## 4H-ZnS, substitutional C on the Zn site (site 2 of 2), 1 out of 16
vdW-DF-cx results
calculated maximum gap around the Fermi energy: 1.119 eV
calculated HOMO-LUMO energy gap ΔEHL: 1.119 eV
expt.: undoped ZnS (4H, P63mc): band gap = 3.85 eV

## zinc telluride ZnTe (space group F4̄3m), substitutional Ta on the Zn site, 1 out of 16
PBEsol results
remark: doubtful: the cell isn't fully relaxed
calculated maximum gap around the Fermi energy: 0.892 eV
calculated HOMO-LUMO energy gap ΔEHL: 0.000 eV
expt.: undoped ZnTe (cubic, F-43m): band gap = 2.25 eV (300 K)

## orthorhombic BaSi₂, substitutional Pt on the Si site (site 2 of 3), 1 out of 16
vdW-DF-cx results
calculated maximum gap around the Fermi energy: 0.345 eV
calculated HOMO-LUMO energy gap ΔEHL: 0.000 eV
expt.: undoped BaSi2 (Pnma): band gap = 1.24 eV (diffuse reflectance)

## Ba2H3Br (space group P-3m1), Se substituting for Br, 1 in 9
HSE06 results
remark: doubtful: the k-mesh, or the interpolation on it, may be too coarse
calculated maximum gap around the Fermi energy: 2.748 eV
total spin moment per cell: 1 μ_B
largest on-site spin moment: 0.041 μ_B